hexagonal Ti<sub>3</sub>Nb<sub>3</sub>GeSi<sub>2</sub> in P-62m; PET-MAD-S 1.6 (machine-learned potential); volume per atom: 16.1 Å³ per atom
orthorhombic inverse perovskite Ca<sub>3</sub>SiO in Pnma; MACE-MPA-0 (machine-learned potential); volume per atom: 21.5 Å³ per atom [measured: volume 20.98 Å³/atom (diffraction)]